DFT results

compound  symmetry  system  measured  theory  remark  result
NiNbTe  P3m1  -  -  rVV10  -  formation energy 0.15 eV atom⁻¹
B20 NiSi  P213  -1.2% uniaxial strain along [001]  NiSi (Pnma): highest zone-centre phonon 398 cm⁻¹ (film, Raman scattering at room temperature)  PET-MAD-S 1.6 (machine-learned potential)  without LO-TO splitting  highest Γ-point phonon frequency 387 cm^-1
orthorhombic BaTeI  No. 71  -  -  PBEsol+D3(BJ)  -  softest optical mode frequency at q = 0 (negative if unstable) 22.85 cm^-1
trigonal niobium molybdenum arsenide NbMoAs2  No. 156  -  -  PET-OMat-S (machine-learned potential)  -  G_Hill 100.5 GPa; VRH Young's modulus 250.3 GPa; elastic constant C11 232.2 GPa; elastic constant C12 93.62 GPa; elastic constant C13 129.4 GPa; elastic constant C33 346.1 GPa
orthorhombic RhGeO4  No. 65  -1% uniaxial strain parallel to [010]  -  PBEsol+DMFT  -  highest long-lived on-site d-electron moment in the paramagnetic (PM) phase 0.425 μB; largest instantaneous d-shell magnetic moment 1.356 μB; mass enhancement m*/m 1.641
MnPtO3  R-3  -  -  PBEsol+SOC  -  largest local spin magnetic moment μ_spin 4.245 μB; max. abs. orbital moment on a single atom 0.019 μB
monoclinic I2BrF  No. 12  -  -  r2SCAN+D3(BJ)  -  highest Γ-point phonon frequency of the simulation cell 408.5 cm^-1; enthalpy of mixing ΔH_mix from the Cmcm end members IBr and IF -6.159 meV atom⁻¹
tetragonal Ir-Rh-Pt compound Ir2RhPt  No. 119  -  -  PBEsol+DMFT  -  highest long-lived on-site d-electron moment in the paramagnetic (PM) phase 0.111 μB; largest instantaneous d-shell magnetic moment 1.280 μB; mass enhancement m*/m 1.057
Zn4Hg2Se4TeS  Cm  -  -  DFT-LDA  doubtful: it includes the strain energy of another functional's geometry  formation energy -0.37 eV atom⁻¹
Zn4SeS2Te  Cm  -  -  HSE  -  softest optical mode frequency at q = 0 (negative if unstable) 53.56 cm^-1
Au2InGaSe2Te2  C2  -  -  GGA-PBEsol  doubtful: the gap is so narrow that the bands may be crossed or inverted  theoretical direct band gap 0.037 eV
monoclinic scandium orthoaluminate  No. 11  -  -  GGA-PBEsol  without LO-TO splitting  highest Γ-point phonon frequency 796 cm^-1
tetragonal Li7O2I3  No. 139  -  -  r2SCAN+D4  -  mh* (harmonic average over directions) 2.107 m₀
ZnHg2Cu3  P-3m1  -  -  GGA-PBEsol  without LO-TO splitting  highest Γ-point phonon frequency 172 cm^-1
tetragonal Mg-Cu-Al-Zn compound Mg8Cu2AlZn  No. 89  -  -  r²SCAN  without LO-TO splitting  highest Γ-point phonon frequency 310 cm^-1
cubic Cr-Fe-Pd compound CrFe4Pd  No. 216  -  -  r²SCAN  -  formation energy 0.24 eV atom⁻¹
tetragonal W2SiP  No. 99  -  -  GGA-PBEsol  -  θD from the mean sound velocity 505.5 K
orthorhombic Co-Cu-Al compound CoCuAl2  No. 44  -  -  GGA-PBEsol  -  cell length a 3.356 angstrom; b-axis lattice constant 3.654 angstrom; lattice constant c 7.923 angstrom; ρ_calc 6.030 g cm⁻³; ⟨dNN⟩ 2.481 angstrom
monoclinic chromium indium gallium oxide Cr2InGaO6  No. 6  -  -  HSE  -  largest local spin magnetic moment μ_spin 2.628 μB
tetragonal CdAu2SiTe4  No. 121  -  -  GGA-PBEsol  -  bulk modulus 55 GPa
hexagonal zirconium platinum silicide Zr6PtSi2  No. 189  -  -  rev-vdW-DF2  -  atomic volume 20.0 Å³ per atom
orthorhombic Nb-Ir compound Nb2Ir3  No. 71  -  -  r²SCAN  -  formation energy -0.52 eV atom⁻¹
tetragonal Mn-In-Al compound MnInAl  No. 131  -  -  GGA-PBEsol  not the ground state  polycrystalline transverse sound velocity 3.108 km s⁻¹; θD from the mean sound velocity 391.7 K
CuPt-ordered GaAlAs2  R3m  -  -  HSE  -  theoretical E_gap 1.78 eV